DFT results

PBE predicts that hexagonal As1 Ba2 Br2 Cs1 in P6̄m2, No. 187 (remark: doubtful) has a mean clamped-ion dielectric constant of 4.782.
PBEsol predicts that monoclinic yttrium scandium aluminum nitride YScAlN₃ in Pm, No. 6 (remark: doubtful: it includes the strain energy of another functional's geometry) has a heat of formation of -1.57 eV/atom.
PBEsol gives tetragonal ordered Mg₀.₇₅Zn₀.₂₅O in P4/mmm, No. 123 a theoretical bandgap energy of 2.57 eV.
PBE gives orthorhombic Ge1 O8 Sn1 Zr2 in Pmm2, No. 25 a me* of 0.29 mₑ.
LDA gives tetragonal Hf-Ag-In compound Hf₂AgIn in P4mm, No. 99 a lowest optical-branch frequency at the BZ center (negative for an imaginary mode) of 87.06 cm⁻¹.
TPSS predicts that tetragonal lithium indate has a cell volume per atom of 11.0 Å³/atom.
Stillinger-Weber (force field) gives Cd5Zn3S7Se in P3m1 a bulk modulus K of 72 GPa.
GW (G0W0@PBEsol) gives ReO3-type tungstic oxide (ε_[111] = +2.4%, uniaxial) a theoretical bandgap energy of 1.10 eV. In the lab, unstrained WO3 (P21/c) shows a band gap of 2.76 eV.
LAK gives triclinic Ge2 Mg1 O5 in P1̄, No. 2 (remark: doubtful) a direction-averaged hole mass mh (harmonic mean) of 2.959 mₑ.
vdW-DF2 predicts that rock-salt lead(II) selenide (pressure: 2 GPa) has a cell volume per atom of 31.9 Å³/atom. Experiment gives PbSe (Fm-3m) at ambient pressure a volume of 28.71 Å³/atom (diffraction).
r2SCAN predicts that cubic perovskite caesium calcium fluoride has a cell volume per atom of 18.4 Å³/atom.
PBE+U predicts that orthorhombic iron manganese oxide Fe₂Mn₂O₇ in Fdd2, No. 43 has a heat of formation of -1.55 eV/atom.